- zinc-blende CdSe (space group F-43m): Stillinger-Weber (force field) longitudinal acoustic velocity (polycrystalline average) 4.072 km/s, transverse acoustic velocity v$_T$ in polycrystalline form 2.333 km/s, θ$_D$ from the mean sound velocity 255.1 K [experimental value: CdSe (P63mc): longitudinal speed of sound 3.86 km/s (300 K), transverse speed of sound 1.622 km/s (polycrystal, 295 K, ultrasonic pulse-echo), Debye temperature 180 K]
- zinc-blende cadmium sulphide (space group F$\bar{4}$3m): DFT (PBEsol) longitudinal acoustic velocity (polycrystalline average) 4.196 km/s, transverse acoustic velocity v$_T$ in polycrystalline form 1.897 km/s, θ$_D$ from the mean sound velocity 218.3 K [experimental value: CdS (P63mc): longitudinal speed of sound 4.5 km/s (300 K), transverse speed of sound 1.76 km/s; CdS (wurtzite, P63mc): Debye temperature 215 K (calorimetric, low-temperature limit)]